{"compound": "Ca2MgRh2", "space_group": "C2/m", "method": "HISS", "average volume per atom [Å^3/atom]": 21.3}
{"compound": "MgCd2Sn2Se5", "space_group": "Cm", "system": "neutral V_Se (next to 3 Cd and 3 Mg), 30-atom cell", "method": "r²SCAN", "mean outward displacement of first-shell atoms from the defect site [Å]": -0.114, "maximum host-atom displacement [Å]": 1.493}
{"compound": "vanadium (V)", "system": "thin film exposing the (0001) face, about 11 Å thick, with Ti for the outermost V", "method": "PBEsol", "work function Φ [eV]": 3.15}
{"compound": "chromium nitride (CrN)", "space_group": "I4/m", "system": "(110) facet, 15.9 Å film", "method": "r²SCAN", "near-Fermi-level density of states (DOS, window half-width ≈ 0.2 eV) [states/eV per atom]": 0.847}
{"compound": "ordered In0.375Ga0.625P0.75As0.25", "space_group": "R3m", "method": "r²SCAN", "a [Å]": 4.007, "c [Å]": 79.05}
{"compound": "Fe2PtAu(110) surface", "space_group": "P4/mmm", "system": "3.8 Å film", "method": "rMS-RPBEl", "near-Fermi-level density of states (DOS, window half-width ≈ 0.2 eV) [states/eV per atom]": 0.769, "spin polarization around the Fermi energy [%]": -54.85, "largest local magnetic moment (spin contribution) [μ_B]": 3.161}
{"compound": "monoclinic gallium(III) sulfide", "system": "Ge_Ga (site 2 of 2), 1 in 12", "method": "r²SCAN", "a [Å]": 11.33, "cell parameter along the b axis [Å]": 6.445, "c [Å]": 7.103, "mean dopant-site bond length (CN = 4) [Å]": 2.398, "relative change in volume per atom [%]": 1.284}
{"compound": "ScPt5As", "space_group": "P4/mmm", "method": "vdW-DF3-opt1", "average volume per atom [Å^3/atom]": 16.2}
{"compound": "SrYSe2F", "space_group": "P4/nmm", "system": "(100) surface, 6.1 Å film", "method": "HISS", "electron affinity (EA) [eV]": 4.85}
{"compound": "SbVS4", "space_group": "C2/m", "system": "free-standing 2D crystal, 1 layer", "method": "rVV10", "near-Fermi-level density of states (DOS, window half-width ≈ 0.2 eV) [states/eV per atom]": 0.337, "largest local magnetic moment (spin contribution) [μ_B]": 0.000}
{"compound": "ordered Zr0.75Ti0.25Se2", "space_group": "R-3m", "method": "HSE06+D3", "mass per unit volume [g cm⁻³]": 5.098, "average distance from each atom to its closest neighbor [Å]": 2.614, "a [Å]": 7.444, "c [Å]": 19.41, "average bond length from Zr to its 6 closest atoms [Å]": 2.674}
{"compound": "RbScTl2Cl6", "space_group": "R3", "system": "Zn_Tl (site 1 of 2), 25% Zn", "method": "HSE06", "computed largest energy gap near the Fermi level [eV]": 2.261, "computed E_LUMO − E_HOMO [eV]": 0.982, "net spin magnetisation per cell [μ_B]": 1, "largest local magnetic moment (spin contribution) [μ_B]": 0.341}
{"compound": "MgIn2VO6", "space_group": "R3", "system": "neutral v_Mg, 40-atom cell", "method": "LDA", "near-Fermi-level density of states (DOS, window half-width ≈ 0.4 eV) [states/eV per atom]": 0.268, "spin polarization around the Fermi energy [%]": 67.43, "net spin magnetisation per cell [μ_B]": 2, "largest local magnetic moment (spin contribution) [μ_B]": 0.547}
{"compound": "alpha-triphosphorus pentanitride", "space_group": "C2/c", "system": "Sn_P (site 1 of 2), 1 in 12", "method": "rev-vdW-DF2", "remark": "doubtful: the moment doesn't fit the electron count, so bands are partly filled on this k-mesh", "computed largest energy gap near the Fermi level [eV]": 3.359, "computed E_LUMO − E_HOMO [eV]": 0.000, "observed": "P3N5 (amorphous): optical gap = 5.1 eV (film, approximate value)"}
{"compound": "CoPdSb2(10-10) surface", "space_group": "P-3m1", "system": "6.8 Å film", "method": "HSE06", "work function Φ [eV]": 4.57}
{"compound": "ordered MgSn0.5Si0.5P2", "space_group": "I-4", "system": "Ge_Sn, 1 in 8", "method": "r²SCAN", "computed largest energy gap near the Fermi level [eV]": 1.918, "computed E_LUMO − E_HOMO [eV]": 1.918}
{"compound": "Mg3Pt3Al2", "space_group": "P6_3/mcm", "method": "optB88-vdW", "near-Fermi-level density of states (DOS, window half-width ≈ 0.4 eV) [states/eV per atom]": 0.360}
{"compound": "Sn3Ge8Si", "space_group": "Pmm2", "method": "HSE06", "computed E_LUMO − E_HOMO [eV]": 0.046}
{"compound": "ordered Ga0.8Al0.2N", "space_group": "Imm2", "system": "As_N (next to 4 Ga), 1 in 25", "method": "B1WC", "computed largest energy gap near the Fermi level [eV]": 2.648, "computed E_LUMO − E_HOMO [eV]": 2.648, "observed": "Ga0.8Al0.2N (alloy, wurtzite, P63mc): band gap = 3.88 eV (film, 295 K, optical transmission)"}
{"compound": "CrB-type titanium monoboride(100) surface", "system": "9.8 Å film", "method": "HSEsol", "remark": "doubtful: it includes the strain energy of another functional's geometry", "E_surf [J/m^2]": 3.67}
{"compound": "Sc5Ru4Ga(101) surface", "space_group": "P4/mmm", "system": "9.4 Å film", "method": "PBEsol", "E_surf [J/m^2]": 2.25}
{"compound": "Zr2TiGeO8(010) surface", "space_group": "Imm2", "system": "9.9 Å film", "method": "PBEsol", "electron affinity (EA) [eV]": 5.33}
{"compound": "SrNi2Ga2", "system": "thin film exposing the (101) face, about 12 Å thick (on the ordered crystal's own axes)", "method": "MS-PBEl", "work function Φ [eV]": 4.05}
{"compound": "Zr2AsN(110) surface", "space_group": "P4/mmm", "system": "7.6 Å film", "method": "PBEsol", "E_surf [J/m^2]": 0.12}
{"compound": "Rh4PdGa5(110) surface", "space_group": "P4/mmm", "system": "8.4 Å film", "method": "PBEsol", "work function Φ [eV]": 4.86}
{"compound": "RhPt", "space_group": "I41/amd", "system": "neutral Pt-on-Rh antisite, 32-atom cell, Pt-rich", "method": "PBEsol", "formation energy [eV]": 0.02}
{"compound": "Zn3CdSSe2Te", "space_group": "Ima2", "method": "vdW-DF3-opt1", "remark": "doubtful: it includes the strain energy of another functional's geometry", "enthalpy of formation [eV atom⁻¹]": -0.58}
{"compound": "sodium tin bromide (NaSnBr3)", "space_group": "Cmc2_1", "system": "free-standing 2D crystal, 1 layer", "method": "r²SCAN+rVV10", "computed E_g (direct) [eV]": 2.898}
{"compound": "RhCo2Ni3Al6", "space_group": "P4/mmm", "system": "neutral Co vacancy, 48-atom cell, from the pure elements", "method": "BEEF-vdW", "remark": "doubtful: it includes the strain energy of another functional's geometry", "formation energy [eV]": 1.20}
{"compound": "ZrPtSe4", "space_group": "C2/m", "method": "rVV10", "incompressibility [GPa]": 34}
{"compound": "Ta2Nb2As5P3", "space_group": "Cm", "system": "neutral As-on-Ta antisite (next to 4 As, 1 Nb, 4 P and 2 Ta), 36-atom cell, from the pure elements", "method": "PBEsol", "remark": "doubtful: it includes the strain energy of another functional's geometry", "formation energy [eV]": 4.09}
{"compound": "Au4GeO4", "space_group": "P4_2/n", "method": "WC", "remark": "doubtful: it includes the strain energy of another functional's geometry", "enthalpy of formation [eV atom⁻¹]": -0.36}